CsFeBP2O8(OH) (P21/c): theory against experiment

Volume. Calculations give 13 Å³/atom with r²SCAN+U. Measurements give 12.82 Å³/atom (293 K, diffraction).